Simulation summary

Formula & Space group & Case & observed & Method & Remark & Average volume per atom [Å3/atom] \\
\hline
In$_{2}$Al$_{2}$NAs$_{3}$ & #115 & - & - & r2SCAN meta-GGA & - & 22.0 \\
Cd$_{3}$Zn$_{2}$Se$_{3}$Te$_{2}$ & #160 & 2 GPa & - & r2SCAN meta-GGA & - & 22.6 \\
Mg$_{3}$LiHg$_{2}$ & #123 & - & - & WC & - & 19.1 \\
Mg$_{2}$ZnHgSe$_{4}$ & #8 & uniaxial strain ∥ [100]: -1% & - & HSE06 hybrid DFT & - & 26.1 \\
Hf$_{4}$Pt$_{3}$Pd & #6 & - & - & r2SCAN meta-GGA & - & 18.6 \\
Hf$_{2}$Fe$_{2}$Ir$_{2}$AlGa & #115 & - & - & r2SCAN meta-GGA & - & 14.5 \\
CeFeSi & #129 & +1.5% equibiaxial strain in (001) & - & DFT (PBEsol) & - & 17.8 \\
PbGe3SSe3 & Cm & -0.75% uniaxial strain along [010] & - & HSE06 hybrid DFT & - & 24.5 \\
Ta$_{6}$Mo & #139 & - & - & PET-OMAD-S (machine-learned potential) & - & 17.3 \\
DySnO & #129 & - & - & DFT (PBEsol) & not the ground state & 19.8 \\
TiNbMn$_{2}$ & #123 & - & - & SevenNet-0 (machine-learned potential) & - & 13.8 \\
InCuS$_{2}$ & #166 & - & InCuS2 (I-42d): volume = 21.22 Å³/atom (diffraction) & HSE06 hybrid DFT & - & 22.8 \\
LuCu6Se8 & Fm-3m & - & - & DFT (PBEsol) & - & 25.4 \\
BaHgAsF & #129 & 1.5 GPa & - & DFT (PBEsol) & - & 22.1 \\
BaCdBiBr & #129 & - & - & r2SCAN meta-GGA & - & 33.1 \\
SrHOCl & #156 & - & - & optB88-vdW & - & 18.1 \\
Ti$_{4}$MoRh$_{3}$ & #123 & - & - & PET-OMat-S (machine-learned potential) & - & 15.2 \\
InGa$_{6}$P$_{3}$As$_{4}$ & #160 & - & - & GFN1-xTB (tight binding) & - & 23.5 \\
Pb$_{2}$BeSnTe$_{4}$ & #10 & - & - & N12 & - & 29.2 \\
VAu$_{3}$ & #221 & - & - & TPSS & - & 17.0 \\
Mo2HfPtSe8 & P2/m & at 2 GPa & - & r2SCAN+rVV10 & - & 21.2 \\
Hf$_{4}$ZrBN$_{4}$ & #87 & - & - & DFT (PBEsol) & - & 11.9 \\
InGe$_{2}$ & #139 & - & - & HSE06 hybrid DFT & doubtful: it relaxed to a cell whose proportions differ from the given one's by over 8% & 21.3 \\
NiRu$_{7}$ & #187 & -1.5% equibiaxial strain in (10$\bar{1}$0) & - & DFT (PBEsol) & - & 12.8 \\